Calculated properties

| Formula | Space group | Case | Method | Remark | Result | observed |
|---|---|---|---|---|---|---|
| wurtzite BeO | P63mc | - | HSEsol | - | calculated bandgap 9.68 eV | band gap = 10.2 eV (bromellite) |
| Pr₅Si₃ (praseodymium silicide) | I4/mcm, #140 | (001)-oriented surface | r2SCAN | - | surface energy per unit area 0.88 J/m^2 | - |
| InGaO₂ (indium gallium oxide) | R-3m, #166 | C interstitial defect | r2SCAN | - | lattice volume expansion due to a single carbon interstitial 19.9 Å^3; change in total magnetic moment of the cell on adding one C atom 0.00 Bohr magnetons | - |
| Cs₄AuCl₃ (cesium gold chloride) | P4/mmm, #123 | - | r²SCAN+rVV10 | - | magnetization M 0.00 Bohr magnetons per atom | - |
| Ba₂Y₂O₅ (barium yttrium oxide) | C2/m, #12 | N-for-O substitution | r²SCAN, against HSE06's band edges | - | donor transition level below the conduction band minimum 3.09 eV; acceptor ionization energy ΔEA from the valence band edge 2.52 eV; deepest defect energy level (above the VBM or below the CBM, whichever is closer) 1.83 eV | - |
| Na₂BrCl(10-14) surface | R-3m, #166 | - | r2SCAN | - | surface energy per unit area 0.18 J/m^2 | - |
| In2SnTe | I-42d | - | r²SCAN+rVV10 | - | shear elastic modulus 17 GPa; Young's modulus E 44 GPa | - |
| ZnAl2Te4 | I-4 | - | HSE06 | - | calculated bandgap 2.46 eV | - |
| Zr₁₅SiO₃₂ | P1, #1 | - | r2SCAN | - | flatness of the equilibrium crystal shape 1.08; surface area fraction of the dominant form on the equilibrium crystal shape 24 %; equilibrium morphology sphericity 0.901 | - |
| KTmBr₄ (potassium thulium bromide) | C2/c, #15 | - | PBE0 | 4f levels left out | bandgap calculated with the PBE0 hybrid functional 6.11 eV | - |
| hexagonal perovskite barium nickel trioxide | - | - | r²SCAN+U | - | volume 13.2 Å3/atom | volume = 13.20 Å³/atom (diffraction) |
| CsBi5S8 | C2/m | (40-1) surface | r2SCAN | - | surface energy per unit area 0.22 J/m^2 | - |
| Hf-Be compound HfBe₂ | P6/mmm, #191 | (10-12)-oriented surface | r2SCAN | - | WF 3.95 eV | - |
| CsAg₃Te₂ (cesium silver telluride) | C2/m, #12 | - | HSE06 | - | calculated bandgap 1.08 eV | - |
| Ta₂Pt₃S₈ (tantalum platinum sulfide) | Pbam, #55 | - | the study of doping limits (r²SCAN+rVV10, against HSE06's band edges) | - | n-type doping limit below the conduction band minimum -0.88 eV; p-type pinning energy relative to the VBM -0.38 eV; doping limit (lesser of n-type and p-type) -0.88 eV | - |
| β-Al2TiO5 | Cmcm | interstitial C | the study of a defect in HSE06 (with r²SCAN's lattice and size correction) | - | EC − ED (HSE06) 1.43 eV; HSE06 ionization energy of the deepest defect level, measured from the nearer band edge 1.90 eV | - |